Calculated properties

PtHfSe2Te2 (space group Cm) by SCAN+rVV10 → atomic volume 25.8 Å³/atom
1T-HfS2 (space group P-3m1), at 2 GPa by HSE06+D3 → atomic volume 21.2 Å³/atom
ZrRb2Cl2Br4 (space group C2/m), +1% uniaxial strain along [010] by r²SCAN → atomic volume 32.9 Å³/atom
Cu3Ru2Mo3 (space group P-4m2) by r²SCAN → atomic volume 13.7 Å³/atom
NaScS2 (space group R-3m) by HSE → atomic volume 20.1 Å³/atom
TiSiO4 (space group C222_1) by GGA-PBEsol → atomic volume 20.5 Å³/atom
ordered AlP0.4As0.6 (space group I-4m2), at 6 GPa by GGA-PBEsol → atomic volume 20.4 Å³/atom
Ga5CoLa (space group P4/mmm) by GGA-PBEsol → atomic volume 18.0 Å³/atom
ordered Cd0.25Zn0.75Se (space group R3m), at 3 GPa by HSE → atomic volume 23.4 Å³/atom
ordered Al0.75In0.25O (space group Amm2) by HSE → atomic volume 14.0 Å³/atom
Sn3SeS2 (space group C2/m) by HSE → atomic volume 25.2 Å³/atom
wurtz-stannite CdCu2SiSe4 by PET-OMat-S (machine-learned potential) → atomic volume 23.1 Å³/atom
GaTaHf (space group Ima2) by MACE-MPA-0 (machine-learned potential) → atomic volume 18.1 Å³/atom
Ga7As4Sb3 (space group R3m) by HSE → atomic volume 25.5 Å³/atom
Ga3P2Sb (space group P3m1) by r²SCAN → atomic volume 23.0 Å³/atom
ordered Al0.5Ga0.5P (space group Pmn2_1) by GGA-PBEsol → atomic volume 20.3 Å³/atom
ordered Pb2Ge1.5Si1.5 (space group Imm2) by r²SCAN → atomic volume 28.7 Å³/atom
Zn6Te5Se (space group Cm) by GGA-PBEsol → atomic volume 26.9 Å³/atom
PdPtAgGa (space group I4/mmm) by N12 → atomic volume 15.2 Å³/atom
AuCuBeSiSe4 (space group I-4) by PET-OMAD-S (machine-learned potential) → atomic volume 20.5 Å³/atom
Rh3Ti (space group Pm-3m), -1.5% uniaxial strain along [001] by optB88-vdW → atomic volume 14.1 Å³/atom; vs experiment: unstrained Rh3Ti (Pm-3m): volume 13.96 Å³/atom (diffraction)
TlY2CsSe4 (space group P-6m2) by GGA-PBEsol → atomic volume 29.4 Å³/atom
ordered GaTe0.5S0.5 (space group R3m) by GGA-PBEsol → atomic volume 21.2 Å³/atom
Cd2ZnO3 (space group Cmc2_1) by HSE → atomic volume 14.7 Å³/atom
Ge2TiCl8 (space group C2/m) by rVV10 → atomic volume 26.3 Å³/atom
Ta2TiSi3C6 (space group P3m1) by HSE → atomic volume 12.0 Å³/atom
TiSiC2 (space group P-4m2), at 3 GPa by BEEF-vdW → atomic volume 11.7 Å³/atom
Sb4Te4SeS (space group P2/m) by MACE-MPA-0+D3(BJ) (machine-learned potential) → atomic volume 29.5 Å³/atom
In2Te5 (space group I4/m) by PET-OMAD-S (machine-learned potential) → atomic volume 33.2 Å³/atom; vs experiment: In2Te5 (C2/c): volume 35.19 Å³/atom (diffraction)
MoTa5 (space group P-3m1) by HSE03 → atomic volume 17.6 Å³/atom
Ti2C (space group P-3m1) by SevenNet-l3i5 (machine-learned potential) → atomic volume 13.3 Å³/atom
BaSrZn2SiGe (space group P3m1) by PET-MAD-S 1.6 (machine-learned potential) → atomic volume 25.5 Å³/atom